Crystal & Symmetry & Functional & Atomic volume [Å3/atom] & measured \\
\hline
Au & Fm$\bar{3}$m, no. 225 & PBEsol & 17.0 & volume 16.88 Å³/atom (293 K, diffraction) \\
cubic AlSb & - & PET-OMAD-S (machine-learned potential) & 29.2 & volume 28.86 Å³/atom (diffraction) \\
W$_{2}$Mo$_{5}$ & R$\bar{3}$m, no. 166 & EAM (force field) & 15.8 & - \\
Sn$_{5}$Ge$_{11}$ & Pm, no. 6 & r2SCAN & 26.6 & - \\
Ge$_{2}$SiC & P3m1, no. 156 & PBEsol & 16.4 & - \\
Ga3Sc2AlN6 & P31m & PBEsol & 12.1 & - \\
SrAg$_{2}$As$_{2}$ & P4/nmm, no. 129 & revPBE+D3(BJ) & 21.2 & - \\
Ni$_{2}$P$_{2}$S$_{3}$Te$_{3}$ & Cm, no. 8 & LDA & 20.8 & - \\
BaSrZr$_{2}$O$_{6}$ & I$\bar{4}$2m, no. 121 & rigid-ion Morse (force field) & 14.5 & - \\
Sb$_{3}$GaSe$_{3}$STe$_{2}$ & Cm, no. 8 & r2SCAN+D3(BJ) & 27.6 & - \\
6H-ZnS & - & PBE & 20.2 & ZnS (10-layer polytype, P63mc): volume 19.76 Å³/atom (diffraction) \\
Cs$_{2}$AuCuO$_{2}$ & C2/m, no. 12 & PBEsol & 27.4 & - \\
YNi2Si2 & I4/mmm & SevenNet-0 (machine-learned potential) & 15.0 & volume 14.97 Å³/atom (diffraction) \\
TaNbAsP & Imm2, no. 44 & PBEsol & 16.3 & - \\
Ba2SeS & P4/mmm & PET-OMat-S (machine-learned potential) & 35.6 & - \\
Li$_{8}$SiGeO$_{8}$ & Amm2, no. 38 & SevenNet-0+D3(BJ) (machine-learned potential) & 9.2 & - \\